Simulation summary

N in Cmcm, +1.5% uniaxial strain along [010] | B1WC | calculated energy gap: 9.24 eV [experiment: N2 (Pa-3): optical gap = 8.5 eV (film, 6 K, VUV absorption)]
LiCuSc2Se4 in I-42m | r2SCAN0 | calculated energy gap: 3.50 eV
Ti₂VMo₉ in No. 71 | HSE06 | calculated energy gap: 0.00 eV
CsKBiF6 in P3m1 | MS-PBEl | calculated energy gap: 0.00 eV
Mg₂Zn₃Se₄Te in No. 44 | HSE06 | calculated energy gap: 2.24 eV
Ca2RuRhGe2 in P-4m2 | HSE06 | calculated energy gap: 0.00 eV
Hf₃PtSe₈ in No. 164, -0.8% biaxial strain parallel to (0001) | rVV10 | calculated energy gap: 0.16 eV
MgWCl₆ in No. 148 | HSEsol (remark: doubtful: the run may have ended in a false, metastable or unconverged electronic or spin state) | calculated energy gap: 0.00 eV
magnesium metastannate in No. 62 | r2SCAN0+SOC | calculated energy gap: 5.48 eV [experiment: MgSnO3 (phase not stated): optical gap = 3.38 eV (film, direct allowed, spray-deposited from 1:1 Mg:Sn solution, annealed at 500 C, Tauc plot)]
Hf₄PdIn in No. 10 | HSEsol+SOC | calculated energy gap: 0.00 eV
Zn3S2Te in P3m1, -1.5% biaxial strain in the (0001) plane, other dimensions held | r2SCAN | calculated energy gap: 0.76 eV
MnHgCl2 in C2/m | HSE06 | calculated energy gap: 2.63 eV
Ca2MgPAs in Cmc21 | optB88-vdW | calculated energy gap: 1.52 eV
CdZn₂S₃ in No. 156, at 1.5 GPa | GW (G0W0 from HSE06) | calculated energy gap: 3.09 eV
BeCdSSe in No. 26 | evGW0@r2SCAN | calculated energy gap: 3.41 eV
ordered Si₀.₄Ge₀.₆ in No. 160 | HSE06 | calculated energy gap: 1.03 eV [experiment: Si0.4Ge0.6 (alloy, amorphous): optical gap = 1.41 eV (film, hydrogenated alloy)]